Calculations on Mn2NI (Pna21) with r²SCAN+rVV10 yield a ΔEf of -0.52 eV atom⁻¹.

Calculations on BaCd(SeO₄)₂ (No. 150) with r²SCAN yield a density of 4.61 g/cm3 and an atomisation energy per atom of 3.97 eV atom⁻¹.

Calculations on Rb₂CuMnO₄ (No. 82) with GGA-PBE yield a magnetic moment per atom of 0.25 μB per atom.

Calculations on Li₂VO₃Cl (No. 11) with r²SCAN+rVV10 yield a calculated lowest direct bandgap of 3.42 eV.

With r²SCAN, we obtain for Ba₃Re₂O₉ (No. 166) a ΔEf of -2.51 eV atom⁻¹.

With r²SCAN+rVV10, we obtain for OsP (Pnma) a density of 13.18 g/cm3, an atomisation energy per atom of 6.30 eV atom⁻¹ and an electronic DOS g(EF) of 0.15 per eV per atom.

With r²SCAN+rVV10, we obtain for Sr₂BN₂I (No. 187) a ΔEf of -1.50 eV atom⁻¹.

Calculations on Ti₁₂O₇ (No. 148) with r²SCAN yield a ΔEf of -2.13 eV atom⁻¹.

Calculations on Zr₂CoH₅ (No. 108) with HSE yield a calculated band gap Eg of 0.00 eV.

Calculations on CeRhAs (No. 216) with r²SCAN yield a volume of 21.5 Å³/atom. When CeRhAs (Pnma) is measured, the volume is 19.92 Å³/atom (diffraction).

With r²SCAN+rVV10, we obtain for Tl₂Au₂ThTe₄ (No. 12) a calculated band gap Eg of 0.62 eV.

With r²SCAN, we obtain for Y₂Co₂GeC (No. 71) (remark: the magnetic order is undecided) a site magnetic moment (max.) of 0.53 μB, a spontaneous magnetization of 0.00 T, a Fermi-level spin polarization magnitude of 0.0 % and an E(lowest non-FM order) − E(FM) of -3 meV per magnetic atom.

With r²SCAN+U, we obtain for KCuCr₂O₈ (No. 12) (remark: the magnetic order is undecided) a magnetic moment per atom of 0.17 μB per atom.

With r²SCAN, we obtain for TcMn2 (Cmcm) a magnetic moment per atom of 1.03 μB per atom.

With r²SCAN, we obtain for CsCl-type HfRu a bulk modulus K of 209 GPa.

With r²SCAN+rVV10, we obtain for Cs3Mo2Br9 (P63/mmc) a magnetic moment per atom of 0.00 μB per atom.

Calculations on ordered Cs₀.₂₅Li₀.₇₅N₃ (No. 5) with r²SCAN, of the electrons alone, at long wavelengths yield an optical refractive index of 1.582 and a birefringence δ of 0.434.

Calculations on Lu3Ni2TaO9 (P21/c) with r²SCAN+U yield a magnetic moment per atom of 0.00 μB per atom.

Calculations on SrI₂ (No. 60) with vdW-DF3-opt2 yield a volume of 45.6 Å³/atom. As measured, SrI2 (Pbca) has a volume of 41.45 Å³/atom (diffraction).

With r²SCAN, we obtain for AlBO3 (R-3) a density of 3.16 g/cm3, an energy relative to the most stable decomposition products of 198 meV per atom and an atomisation energy per atom of 6.42 eV atom⁻¹.

With G0W0 with spin-orbit coupling, we obtain for SbTeI (No. 12) a calculated band gap Eg of 1.28 eV. When SbTeI (phase not stated) is measured, the optical gap is 1.28 eV (in the basal plane, light polarised E perpendicular to c).

Calculations on HoOCl (No. 166) with HSE (remark: 4f levels left out) yield a calculated band gap Eg of 5.87 eV.

Calculations on MnFeCrTcO₆ (No. 146) with r²SCAN+U yield a site magnetic moment (max.) of 4.09 μB, a spontaneous magnetization of 0.00 T and an E(lowest non-FM order) − E(FM) of -152 meV per magnetic atom.

With r²SCAN, we obtain for NaCuS (No. 194) (gap: HSE06, wavelength: 589, thickness: 500) a calculated Kane energy at the minimum direct band gap of 2.95 eV.